Pt2Pd5 [C2/m]
functional: r²SCAN
lattice constant a: 8.753 Å
lattice constant b: 3.916 Å
lattice constant c: 6.181 Å
density: 14.60 g/cm³
mean distance to the nearest neighbour: 2.748 Å
β of the conventional cell: 97.85 °

Ni3Bi2Se2 [I2_13], Te dopant on a Se site, sublattice concentration 1/8
functional: r²SCAN
lattice constant a: 8.197 Å
mean distance from the doped site to its 3 nearest neighbours: 2.448 Å
change in volume per atom: 1.474 %

calcite-type AlBO3 [R-3c], Ni dopant on an Al site, sublattice concentration 1/8
functional: r²SCAN
lattice constant a: 4.482 Å
lattice constant c: 13.77 Å
mean distance from the doped site to its 6 nearest neighbours: 1.993 Å
change in volume per atom: 1.034 %

NiFe, (110) film, parent-cubic {110} orientation, with a thickness of about 10 Å
functional: GGA-PBEsol
lattice constant a: 4.317 Å
lattice constant b: 4.317 Å
mean distance to the nearest neighbour: 2.405 Å
height between the outermost atoms: 8.508 Å

CaLa9Y2 [P4/mmm]
functional: r²SCAN
lattice constant a: 5.281 Å
lattice constant c: 15.91 Å

AlB6N4P3 [R3m], Si dopant on a P site (site 2 of 3), doped with 11.1% silicon
functional: r²SCAN
lattice constant a: 2.941 Å
lattice constant c: 51.06 Å
mean distance from the doped site to its 4 nearest neighbours: 1.943 Å
change in volume per atom: 0.192 %

ordered SnS1.6Se0.4 [P-3m1]
functional: r2SCAN+D3(BJ)
lattice constant a: 3.693 Å
lattice constant c: 30.02 Å

BaLa3Ag4 [P4/mmm], In dopant on an Ag site, sublattice concentration 1/16
functional: r²SCAN
lattice constant a: 5.508 Å
lattice constant c: 7.730 Å
mean distance from the doped site to its 14 nearest neighbours: 3.603 Å
change in volume per atom: 0.829 %

ordered GaP0.5Sb0.5 [Pmn2_1]
functional: r²SCAN
lattice constant a: 4.081 Å
lattice constant b: 7.086 Å
lattice constant c: 6.700 Å
density: 5.008 g/cm³
mean distance to the nearest neighbour: 2.430 Å
mean distance from Ga to its 4 nearest neighbours: 2.512 Å

CuAl2-type AgIn2, Li dopant on an In site, sublattice concentration 1/16
functional: r²SCAN
remark: doubtful: the k-mesh, or the interpolation on it, may be too coarse
lattice constant a: 6.855 Å
lattice constant c: 5.671 Å

trilayer nickelate La4Ni3O8, Ru dopant on a Ni site (site 1 of 2), sublattice concentration 1/6
functional: r²SCAN
lattice constant a: 3.992 Å
lattice constant c: 26.06 Å
mean distance from the doped site to its 4 nearest neighbours: 2.025 Å
change in volume per atom: 2.127 %

TaW7 [Pm-3]
functional: r²SCAN
lattice constant a: 5.080 Å

Ru4Pt3 [I4/mmm]
functional: r²SCAN
lattice constant a: 2.708 Å
lattice constant c: 27.23 Å
density: 16.45 g/cm³
mean distance to the nearest neighbour: 2.640 Å
shortest distance between two atoms: 2.588 Å

Co5Pt3Pd2 [P4/mmm], Fe dopant on a Co site (next to 4 Co and 8 Pt), doped with 20% iron
functional: GGA-PBEsol
lattice constant a: 2.651 Å
lattice constant c: 18.44 Å
mean distance from the doped site to its 12 nearest neighbours: 2.657 Å
change in volume per atom: 0.838 %

TaCr5 [Cmmm]
functional: GGA-PBEsol
lattice constant a: 4.136 Å
lattice constant b: 12.23 Å
lattice constant c: 2.911 Å
density: 9.941 g/cm³
mean distance to the nearest neighbour: 2.436 Å
mean distance from Cr to its 8 nearest neighbours: 2.509 Å

WPt6Au [P4/mmm]
functional: r²SCAN
lattice constant a: 3.975 Å
lattice constant c: 7.864 Å

Pb6S5Se [P-3m1], I dopant on a S site (site 2 of 3), sublattice concentration 1/15
functional: r²SCAN
lattice constant a: 4.271 Å
lattice constant c: 21.10 Å
mean distance from the doped site to its 6 nearest neighbours: 3.312 Å
change in volume per atom: 2.357 %

Ba3Sn2O7 [I4/mmm], Cr substituting for Sn, 1 in 4
functional: r²SCAN
lattice constant a: 4.105 Å
lattice constant c: 21.41 Å
mean distance from the doped site to its 6 nearest neighbours: 1.968 Å
change in volume per atom: -2.797 %

YFe4Sn6, (001) film, around 9 Å in thickness, indices relative to the ordered structure's axes
functional: GGA-PBEsol
lattice constant a: 6.586 Å
mean distance to the nearest neighbour: 2.545 Å
height between the outermost atoms: 9.275 Å

TiPt9Pd2 [P4/mmm], In substituting for Pd, 1 in 4
functional: r²SCAN
lattice constant a: 3.934 Å
lattice constant c: 11.86 Å
mean distance from the doped site to its 12 nearest neighbours: 2.820 Å
change in volume per atom: 1.168 %

L12 NbRu3 [Pm-3m], Li substituting for Ru, 1 in 24
functional: r²SCAN
lattice constant a: 3.869 Å
mean distance from the doped site to its 12 nearest neighbours: 2.746 Å
change in volume per atom: -0.223 %

TaMo15Ga8C8 [P3m1]
functional: r²SCAN
lattice constant a: 6.132 Å
lattice constant c: 13.07 Å

FeIrGa [P-62m]
functional: GGA-PBEsol
lattice constant a: 7.114 Å
lattice constant c: 2.779 Å
density: 13.00 g/cm³
mean distance to the nearest neighbour: 2.556 Å
shortest distance between two atoms: 2.509 Å

Co3PdNi2 [P-6m2]
functional: r²SCAN
lattice constant a: 2.545 Å
lattice constant c: 12.29 Å
density: 9.649 g/cm³
mean distance to the nearest neighbour: 2.471 Å
shortest distance between two atoms: 2.454 Å

LaNbO4 [P2/c]
functional: GGA-PBEsol
lattice constant a: 5.277 Å
lattice constant b: 5.664 Å
lattice constant c: 5.456 Å

Pt2Ge [P31m], Zn dopant on a Ge site (site 1 of 2), sublattice concentration 1/18
functional: GGA-PBEsol
lattice constant a: 6.743 Å
lattice constant c: 3.472 Å
mean distance from the doped site to its 9 nearest neighbours: 2.589 Å
change in volume per atom: -0.108 %

Sr3PdP4 [Immm]
functional: r²SCAN
lattice constant a: 4.677 Å
lattice constant b: 5.511 Å
lattice constant c: 15.26 Å

post-perovskite MgSiO3, Ti dopant on a Mg site, sublattice concentration 1/10
functional: HSE
lattice constant a: 2.685 Å
lattice constant b: 9.165 Å
lattice constant c: 6.646 Å
mean distance from the doped site to its 8 nearest neighbours: 2.233 Å
change in volume per atom: 1.101 %

SrCrF4 [I4/mcm]
functional: HSE
lattice constant a: 5.719 Å
lattice constant c: 10.91 Å
measured: a = 5.673, c = 10.92 Å (diffraction)

IrCo7 [Fm-3m], Cu dopant on a Co site (next to 12 Co), sublattice concentration 1/28
functional: GGA-PBEsol
lattice constant a: 7.058 Å
mean distance from the doped site to its 12 nearest neighbours: 2.513 Å
change in volume per atom: 0.187 %

NpSbSe [P4/nmm], As dopant on a Se site, sublattice concentration 1/8
functional: GGA-PBEsol
lattice constant a: 4.101 Å
lattice constant c: 8.415 Å
mean distance from the doped site to its 5 nearest neighbours: 2.910 Å
change in volume per atom: -0.450 %

MgY2Rh [P4/mmm], Ca dopant on a Mg site, sublattice concentration 1/8
functional: r²SCAN
lattice constant a: 3.450 Å
lattice constant c: 8.344 Å
mean distance from the doped site to its 12 nearest neighbours: 3.543 Å
change in volume per atom: 3.146 %